HISS predicts that CaTi2O4-type Al₂MgO₄ (uniaxial [100] strain of +0.75%) has a calculated bandgap of 8.43 eV.
r2SCAN predicts that Cu3SbS4 [P-43m] (remark: without LO-TO splitting) has a highest Γ-point phonon frequency of 304 cm^-1. In the lab, Cu3SbS4 (I-42m) shows a highest zone-centre phonon of 340 cm⁻¹ (nanostructure, micro-Raman).
r²SCAN+D3(BJ) gives montroydite (HgO) [Pnma, No. 62] (+1% biaxial strain parallel to (001)) a strain-induced change in total energy of 0.894 meV atom⁻¹ and an average in-plane normal stress (+ tensile, − compressive) of 0.880 GPa.
HSE06 gives In3GaAlAs5 [R3m] a calculated direct band gap of 0.617 eV and a hole effective mass mh* harmonically averaged over directions of 0.118 m_0.
PBEsol predicts that CrTi₂ [Cmcm, No. 63] (uniaxial [010] strain of -1.2%) has a lowest ω_opt(Γ) (< 0 if imaginary) of 108.4 cm^-1.
HSE06 gives V₂Mg₃O₈ [Cmce, No. 64] (uniaxial [001] strain of +2.4%) a calculated bandgap of 4.95 eV. In experiments on unstrained V2Mg3O8 (Cmce), the optical gap is 3.85 eV (fundamental absorption boundary, optical absorption).
MACE-MPA-0 (machine-learned potential) gives Ni₃Mo [Pm3̄n, No. 223] a lowest ω_opt(Γ) (< 0 if imaginary) of 105.0 cm^-1.
PBEsol predicts that SnMgF₆ [Fm3̄m, No. 225] (pressurized to 16 GPa) has a calculated bandgap of 6.00 eV.
r2SCAN predicts that FeSi2 [Fm-3m] (+2.4% biaxial strain in the (001) plane) (remark: without LO-TO splitting) has a highest Γ-point phonon frequency of 336 cm^-1.
PBEsol gives ordered Ta₃.₅Nb₀.₅Pt [Amm2, No. 38] a heat of formation of -0.22 eV/atom.
PET-MAD-S 1.6 (machine-learned potential) predicts that BiGaO3 [R3c] has an average κL at 300 K of 4.143 W/m·K, a lattice contribution to the thermal conductivity normal to the c axis at 300 K of 4.044 W/m·K, a c-axis lattice thermal conductivity at 300 K of 4.341 W/m·K and a κl,avg (300 K, no isotope scattering) of 4.146 W/m·K.
vdW-DF2 gives Zn₂LaMg₂ [I4/mmm, No. 139] (remark: doubtful: the differences between the cells may be largely numerical noise or rounding) a lowest ω_opt(Γ) (< 0 if imaginary) of 94.95 cm^-1.
r2SCAN gives NbInMg₂O₆ [R3, No. 146] (at the lattice parameters of Mg₂LaNbO₆) a lowest ω_opt(Γ) (< 0 if imaginary) of 149.0 cm^-1.
r2SCAN predicts that Cd₂MgSe₂Te [Imm2, No. 44] has a calculated bandgap of 1.53 eV.
HSE06 predicts that Pd₂Si [R3̄m, No. 166] (remark: doubtful: it includes the strain energy of another functional's geometry) has a heat of formation of -0.76 eV/atom. Experimentally, Pd2Si (P-62m) has a formation enthalpy of -240 kJ/mol (298 K).
r2SCAN gives MnFr₂I₂Cl₄ [I4/mmm, No. 139] (-1% biaxial strain parallel to (001)) a lowest ω_opt(Γ) (< 0 if imaginary) of 31.89 cm^-1.
vdW-DF3-opt1 gives ordered SrTe₀.₇₅S₀.₂₅ [Pm3̄m, No. 221] a V/N of 33.8 Å^3/atom.
evGW0@r²SCAN gives HfLi₂RbCsSe₄ [P2, No. 3] a calculated bandgap of 4.57 eV.
SevenNet-l3i5 (machine-learned potential) predicts that RbAg2RhF6 [R-3] (+0.8% biaxial strain in the (11-20) plane) has a V/N of 17.7 Å^3/atom.
HSE06 gives In₃Tl₂P₃S₃ [Pm, No. 6] a lowest ω_opt(Γ) (< 0 if imaginary) of 27.08 cm^-1.
PET-MAD-S 1.6 (machine-learned potential) predicts that Cs4Ca4SbPAs2 [I4mm] has a transverse wave speed cT in a polycrystalline solid of 1.815 km/s and a θD from the mean sound velocity of 178.3 K.
LDA predicts that ordered SbP₀.₅As₁.₅Al [R3m, No. 160] has a V/N of 25.8 Å^3/atom.
PET-OMat-S (machine-learned potential) predicts that Au₆PdLi [I4/mmm, No. 139] has a V/N of 17.0 Å^3/atom.
PBEsol gives Hf4CN3 [I4/mmm] an elastic stiffness coefficient c33 of 590.9 GPa, an elastic stiffness coefficient c44 of 149.7 GPa, a Poisson's ratio (Hill) of 0.226, an aggregate compressional wave velocity VP of 6.156 km/s, a transverse wave speed cT in a polycrystalline solid of 3.662 km/s and a θD from the mean sound velocity of 532.9 K.